DFT results

As measured, Mn2P (P-62m) has a volume of 12.26 Å³/atom (diffraction). We ran GGA-PBEsol on Mn$_{2}$P (space group P$\bar{6}$2m, hexagonal) (no spin) and found that its atomic volume is 10.6 A^3/atom.

Experimentally, ZnS (P63mc) has a volume of 19.81 Å³/atom (diffraction). When wurtzite ZnS (space group P63mc) is calculated with PBE+D3(BJ), the atomic volume is 19.6 A^3/atom.

When defect chalcopyrite In$_{2}$Te$_{4}$Zn is calculated with r²SCAN, the atomic volume is 34.3 A^3/atom.

When AlGaP$_{2}$ (space group P3m1, trigonal) is calculated with MACE-MPA-0 (machine-learned potential), the atomic volume is 20.9 A^3/atom.

We ran GGA-PBEsol on Ba2ZrTiSe6 (space group P-3m1) (at 3 GPa) and found that its atomic volume is 24.6 A^3/atom.

When O$_{4}$SnZn$_{2}$ (space group Pbam, orthorhombic) (+1% biaxial strain in the (001) plane) is calculated with GGA-PBE, the atomic volume is 12.2 A^3/atom.

When Cr$_{3}$O$_{8}$W (space group Cmmm, orthorhombic) (-0.8% biaxial strain in the (001) plane) is calculated with MACE-MPA-0 (machine-learned potential), the atomic volume is 10.6 A^3/atom.

As measured, Ag (Fm-3m) has a volume of 16.87 Å³/atom (diffraction). We ran GGA-PBE on Ag and found that its atomic volume is 17.8 A^3/atom.

Measurements on ScBiO3 (C2) find a volume of 13.73 Å³/atom (diffraction). We ran GGA-PBE on ScBiO3 (space group R3c) and found that its atomic volume is 14.1 A^3/atom.

We ran MACE-MPA-0 (machine-learned potential) on Mg$_{14}$NaV (space group P$\bar{6}$m2, hexagonal) and found that its atomic volume is 22.8 A^3/atom.

When Ni (Fm-3m) is measured, the volume is 10.94 Å³/atom (293 K, diffraction). We ran GGA-PBE on Ni (space group Fm-3m) and found that its atomic volume is 10.9 A^3/atom.

When Bi4Sn (space group I4/mmm) is calculated with GGA-PBE, the atomic volume is 31.4 A^3/atom.